Calculated properties

| compound | symmetry | functional | result | experiment |
|---|---|---|---|---|
| UTeO5 | Ama2 | r2SCAN+rVV10 | formation energy -2.3 eV/atom | UTeO5 (phase not stated): formation enthalpy = -1605.4 kJ/mol (298 K) |
| rhombohedral AgNO₃ | R3c, No. 161 | DFT (r2SCAN) | volume 13 Å³/atom | AgNO3 (Pbca): volume = 12.97 Å³/atom (diffraction) |
| Li10Hf2MoN8 | P21 | DFT (r2SCAN) | formation energy -1.0 eV/atom | - |
| triclinic ReSSe | P-1, No. 2 | r2SCAN+rVV10 | hole mass in the heaviest direction 2.67 mₑ; holes' distance to the next band at their edge 0.31 eV; electrons' least distance to the next band, among the states near their edge 0.54 eV; holes' least distance to the next band, among the states near their edge 0.09 eV | - |
| hexagonal B₂LuRh₃ | P6/mmm, No. 191 | r2SCAN+rVV10 | highest plasma frequency 7.50 eV; ratio of the highest to the middle plasma frequency 2.6 | - |
| trigonal Cd₂In₂LaSc | P3m1, No. 156 | phonons alone in PBEsol, at 300 K | mean free path of electrons at 300 K 15.2 nm | - |
| Na11Te4F3 | I-4m2 | DFT (r2SCAN) | formation energy -1.7 eV/atom | - |
| trigonal F₂GeLa₂ | P-3m1, No. 164 | DD-r2SCANH with spin-orbit coupling | excess of the least direct gap over the band gap by DD-r2SCANH 0.29 eV | - |